DFT results

We ran WC on rhombohedral LuCuAl4Ge2 (space group R-3m, rhombohedral) (remark: doubtful: it includes the strain energy of another functional's geometry) and found that its formation energy is -0.33 eV per atom.

When trigonal Zr3TiC2Pb2 (space group P3m1, trigonal) is calculated with HSE06, the theoretical band-gap energy is 0.00 eV.

We ran HSE06+D3 on C5H5Cl3Zr (space group P21/m) (at 1.5 GPa) and found that its theoretical minimum direct band gap is 4.615 eV.

When orthorhombic Zr2Mo2CN3 (space group Imm2, orthorhombic) (-0.5% axial strain in the [010] direction) is calculated with SevenNet-l3i5 (machine-learned potential), the cell volume per atom is 11.8 Å^3/atom.

When PtZn (space group Pmmn) is calculated with SevenNet-l3i5 (machine-learned potential), the cell volume per atom is 15.1 Å^3/atom. Experiment gives PtZn (P4/mmm) a volume of 14.40 Å³/atom (diffraction).

When tetragonal Pb2ZrO2Se2 (space group I4/mmm, tetragonal) (+2% axial strain in the [110] direction) is calculated with r²SCAN+SOC, the hole eff. mass (directional harmonic avg.) is 0.258 m₀, the ΔE vs. the undeformed cell is 5.089 meV per atom and the uniaxial stress σ (positive in tension) is 3.917 GPa.

We ran SevenNet-0 (machine-learned potential) on rhombohedral CSi5 (space group R32, rhombohedral) (biaxially strained by +1% in the (0001) plane) and found that its ΔE vs. the undeformed cell is 1.763 meV per atom and its average of the two in-plane principal stresses (tension taken as positive) is 1.706 GPa.

When monoclinic Nb4Ru5Ag (space group C2/m, monoclinic) is calculated with BEEF-vdW, the formation energy is -0.11 eV per atom.

We ran HSE06+D3 on C28H32ZnO9 (space group C2) (on the lattice of C28H32CdO9) and found that its average nearest-neighbor distance is 1.142 angstrom and its average distance from the Zn site to its 12 nearest neighbors is 2.417 angstrom.

When tetragonal Pt6CdAl (space group P4/mmm, tetragonal) (in the Pt6InAl lattice) is calculated with HSEsol, the theoretical band-gap energy is 0.00 eV.

When chalcopyrite MgSiP2 (space group I-42d, tetragonal) (under uniaxial strain of -4.5% in the [110] direction, other dimensions fixed) is calculated with PBEsol, the hole eff. mass (directional harmonic avg.) is 0.352 m₀, the ΔE vs. the undeformed cell is 17.06 meV per atom and the uniaxial stress σ (positive in tension) is -5.891 GPa.

When tetragonal Pb3In2O6 (space group I4/mmm, tetragonal) is calculated with r²SCAN+rVV10, the hole eff. mass (directional harmonic avg.) is 1.353 m₀ and the median of the optical transition energies is 5.159 eV.

When triclinic C4H10N4Se2 (space group P-1, triclinic) (at 4 GPa) is calculated with HSE06+D3 (remark: doubtful), the hole eff. mass (directional harmonic avg.) is 1.417 m₀.

We ran HSE06+D3 on orthorhombic C2N2 (space group Pbca, orthorhombic) (+2% biaxial strain in (001), no Poisson relaxation) and found that its theoretical minimum direct band gap is 6.298 eV.

We ran PET-OMAD-S (machine-learned potential) on trigonal Mg3Zn3Se4Te2 (space group P3m1, trigonal) and found that its elastic stiffness constant C44 is 12.76 GPa, its νH is 0.346, its longitudinal sound velocity vl (polycrystalline) is 3.986 km/s, its polycrystalline transverse sound velocity is 1.935 km/s and its elastic Debye temperature θD is 217.8 K.

When Mn2Ir5Rh5 (space group Pmmm) (+4.5% shear strain between [010] and [100]) is calculated with TM, the net magnetic moment μ is 0.34 μB/atom.

When orthorhombic In3GaAs2Sb2 (space group Amm2, orthorhombic) (biaxially strained by -2% in the (010) plane) is calculated with PET-OMat-S (machine-learned potential), the ΔE vs. the undeformed cell is 7.243 meV per atom and the average of the two in-plane principal stresses (tension taken as positive) is -1.855 GPa.

We ran PBEsol on orthorhombic TaCoIr (space group Cmcm, orthorhombic) (in the TaCoNi lattice) and found that its average DOS within approximately ±0.2 eV of the Fermi level is 0.769 states/eV per atom.

We ran r²SCAN on TiFe2Cd (space group P4/mmm) (remark: doubtful: it relaxed to a cell whose proportions differ from the given one's by over 8%) and found that its average DOS within approximately ±0.2 eV of the Fermi level is 0.667 states/eV per atom, its avg. Fermi velocity vF is 3.292 10⁵ m/s, its spin polarisation in the vicinity of the Fermi level is -31.03 %, its Hill shear modulus is 43.75 GPa, its Hill-averaged Young's modulus is 115.9 GPa and its elastic stiffness constant C11 is 216.9 GPa.

We ran LDA on rhombohedral Sc2SeTe2 (space group R-3m, rhombohedral) (+2.4% biaxial strain in (0001), no Poisson relaxation) and found that its theoretical minimum direct band gap is 0.931 eV.

When hexagonal Cs2AgCuTe2 (space group P-6m2, hexagonal) is calculated with mBEEF, the hole eff. mass (directional harmonic avg.) is 0.187 m₀.

When triclinic Lu4Sc2CoO12 (space group P1, triclinic) is calculated with r²SCAN+rVV10, the net magnetic moment μ is 0.16 μB/atom.

When rhombohedral Pt2Cu3Ga2 (space group R3m, rhombohedral) (+1.5% axial strain in the [0001] direction) is calculated with PET-OMat-S (machine-learned potential), the cell volume per atom is 14.3 Å^3/atom.

We ran PET-MAD-S 1.6 (machine-learned potential) on rhombohedral CaSn2 (space group R-3m, rhombohedral) and found that its K0 is 39 GPa.

When Na2AlH5 (space group P4/mmm) is calculated with r²SCAN, the theoretical minimum direct band gap is 2.754 eV.

We ran rVV10 on orthorhombic PbSnS2 (space group Amm2, orthorhombic) (biaxially strained by -1% in the (001) plane) and found that its electron effective mass is 0.23 m₀.

When monoclinic Pt3Ag2Cu2 (space group C2/m, monoclinic) is calculated with MACE-MPA-0 (machine-learned potential), the softest optical mode frequency at q = 0 (negative if unstable) is 57.49 cm-1.

We ran r²SCAN on monoclinic SnPb5SeTe5 (space group Cm, monoclinic) and found that its crystallographic density Dx is 7.703 g/cc, its average nearest-neighbor distance is 3.145 angstrom, its unit cell dimension a is 23.69 angstrom, its cell length b is 4.561 angstrom, its cell parameter along the c axis is 7.922 angstrom and its lattice parameter β (conventional cell) is 109.5 degrees.

When L10 MnGa (space group P4/mmm) is calculated with PET-OMat-S (machine-learned potential) (remark: not the ground state; doubtful: it relaxed to a cell whose proportions differ from the given one's by over 8%), the cell volume per atom is 13.5 Å^3/atom.

When RbCrVCl6 (space group P-31c) (+1.5% biaxial strain in the (0001) plane) is calculated with HSE06, the theoretical band-gap energy is 2.06 eV.

When tetragonal Pd8Mn (space group I4/mmm, tetragonal) (AFM, alternating (101) planes) is calculated with PBEsol, the cell volume per atom is 14.4 Å^3/atom.

When trigonal PtTeSe (space group P-3m1, trigonal) is calculated with HSE06, the average DOS within approximately ±0.4 eV of the Fermi level is 0.243 states/eV per atom.